Formula  Symmetry  Case  measured  Theory  Result
Mo4Zn5Ga5  Cmmm  -  -  DFT-r2SCAN  D_calc 7.96 g cm⁻³; energy relative to competing phases 64 meV/atom; atomisation energy per atom 3.23 eV per atom; density of states at the Fermi level 0.51 per eV per atom
NaMnAs  P4/nmm  -  ordered moment 4 μB (tetragonal Cu2Sb-type, powder, for Mn, neutron diffraction)  DFT-r2SCAN  site magnetic moment (max.) 3.96 μB; magnetisation μ_0M 0.00 T; FM stabilisation energy against the most favourable competing order -461 meV per magnetic atom
NaY2Hf4C2N5  R-3m  -  -  DFT-r2SCAN  D_calc 9.09 g cm⁻³; energy relative to competing phases 62 meV/atom; atomisation energy per atom 6.82 eV per atom
Li4Fe2TeO8  Pbam  -  -  r²SCAN+U  ΔH_f -1.83 eV per atom
YCuO3  Cmme  -  -  r²SCAN+U  volume 12.2 A^3/atom
HoScGa  Pnma  -  -  DFT-r2SCAN  ΔH_f -0.56 eV per atom
InTi5N4  P63/mmc  -  -  DFT-r2SCAN  volume 11.4 A^3/atom
CrMoO3  R3c  -  -  r²SCAN+U  ΔH_f -2.12 eV per atom
L12 Pd3Sn  Pm-3m  -  -  DFT-r2SCAN  root-mean-square Fermi speed ⟨v_F²⟩^(1/2) 3.81 10⁵ m/s; plasma frequency ω_p along a 2.21 eV; b-axis plasma energy ħω_p 2.21 eV; plasma frequency ω_p along c 2.21 eV
NiMoN2  P63/mmc  compare: mixture  -  RPBE  V_RPBE 9.65 A^3/atom; RPBE formation energy 0.044 eV per atom; highest RPBE on-site magnetic moment 0.88 μB
CdInAsTe  R3m  -  -  DFT-r2SCAN  ΔH_f -0.44 eV per atom
LaSm3O4Te2  P4mm  temperature: 300  -  DFT-r2SCAN  largest principal value of the r2SCAN BTE lattice thermal conductivity tensor at 300 K 7.10 W/(m K); average lattice thermal conductivity κ_L at 300 K without isotope scattering (Boltzmann transport equation, r2SCAN) 5.48 W/(m K); four-phonon contribution to the total scattering rate of heat-carrying phonons at 300 K (BTE, r2SCAN) 9.6 %; phonon MFP at 50% of cumulative κ_L at 300 K from the Boltzmann transport equation with r2SCAN 9.3 nm; phononic thermal conductivity κ_ph parallel to the crystallographic a axis at 300 K from the BTE at the r2SCAN level 7.10 W/(m K); r2SCAN lattice thermal conductivity κ_L in the b direction at 300 K from the phonon Boltzmann equation 7.10 W/(m K)
YVO4  I41/amd  -  Young's modulus 133 GPa  r²SCAN+rVV10  modulus of rigidity (G) 53 GPa; Young's modulus 142 GPa
Mg7Si2Bi2  R-3m  temperature: 900, bands: hse06, carriers: holes, doping: 19  -  strained cells' stresses (r²SCAN)  longitudinal elastic stiffness given to AMSET 91 GPa
CsKIn2Sb8  P2  temperature: 300  -  Boltzmann equation in r²SCAN+rVV10  average κ_L at 300 K (BTE, r2SCAN) 0.50 W/(m K); 300 K lattice thermal conductivity (LTC) in the lowest-κ direction from r2SCAN Boltzmann transport calculations 0.22 W/(m K); highest-to-lowest directional ratio of lattice thermal conductivity κ_l at 300 K obtained by solving the BTE with r2SCAN force constants 3.60; mean fractional phonon linewidth at T = 300 K from r²SCAN Boltzmann transport calculations 5.00 %; Wigner coherence term as a fraction of the total lattice thermal conductivity at 300 K (r2SCAN, Boltzmann transport) 15.00 %
PrY4Au5Ga30  P4/m  -  -  DFT-r2SCAN  ΔH_f -0.35 eV per atom
Ti5PS4  P-6m2  (10-11) surface plane  -  DFT-PBEsol  surface formation energy 1.82 J/m2
Sr2CaMn6O9  Immm  -  -  r²SCAN+U  ΔH_f -2.32 eV per atom
Ca3Mg6Sn2Si3  P63/m  -  -  DFT-r2SCAN  bulk modulus K 52 GPa
TiMo2  P-3m1  -  -  r²SCAN+rVV10  modulus of rigidity (G) 73 GPa; Young's modulus 197 GPa
CaCr2O7  P21  temperature: 300  -  Boltzmann equation in the hybrid HSE06  average phonon broadening relative to mode frequency at 300 K from the BTE with the HSE06 hybrid functional 32.15 %
hexagonal ErInO3  -  -  -  DFT-r2SCAN  bulk modulus K 166 GPa
NiPtCr2O6  R3  (0001) surface  -  r²SCAN+U  surface formation energy 1.65 J/m2
TlAgCd2Te4  Pmn21  -  -  r²SCAN+rVV10  net spin moment 0.00 μB/atom
Cd4Mn5SbTe8  I-4m2  (100) surface  -  r²SCAN+rVV10  work function Φ 5.42 eV
Hg2Te  P-3m1  -  -  DFT-r2SCAN  D_calc 10.52 g cm⁻³; energy relative to competing phases 113 meV/atom; atomisation energy per atom 1.09 eV per atom; density of states at the Fermi level 0.37 per eV per atom
Tl3GeTe3  R-3  -  Tl3GeTe3 (P-1): density 7.61 g/cm³ (experimental density, not X-ray)  r²SCAN+rVV10  D_calc 7.18 g cm⁻³; energy relative to competing phases 33 meV/atom; atomisation energy per atom 2.89 eV per atom
Sn3As4  R-3  -  -  DFT-r2SCAN  D_calc 6.70 g cm⁻³; energy relative to competing phases 65 meV/atom; atomisation energy per atom 3.04 eV per atom; density of states at the Fermi level 0.33 per eV per atom
Ni2SiO4 spinel  -  -  density 5.348 g/cm³ (γ (spinel), 296 K, X-ray diffraction)  r²SCAN+U  D_calc 5.32 g cm⁻³; energy relative to competing phases -7 meV/atom
Cu3HgZn2GaSiTe8  P-4  temperature: 300  -  Boltzmann equation in r²SCAN  average κ_L at 300 K (BTE, r2SCAN) 2.91 W/(m K); 300 K lattice thermal conductivity (LTC) in the lowest-κ direction from r2SCAN Boltzmann transport calculations 2.63 W/(m K); highest-to-lowest directional ratio of lattice thermal conductivity κ_l at 300 K obtained by solving the BTE with r2SCAN force constants 1.16; mean fractional phonon linewidth at T = 300 K from r²SCAN Boltzmann transport calculations 1.62 %; Wigner coherence term as a fraction of the total lattice thermal conductivity at 300 K (r2SCAN, Boltzmann transport) 3.67 %
LiNi2O4  P4332  -  -  r²SCAN+U with the gap of HSE06, with independent particles  extinction coefficient k of the film at 365 nm 0.69; Re(ñ) of the film at 365 nm 3.51
In6Ga2SeS7  P1  -  -  r²SCAN+rVV10  modulus of rigidity (G) 23 GPa; Young's modulus 55 GPa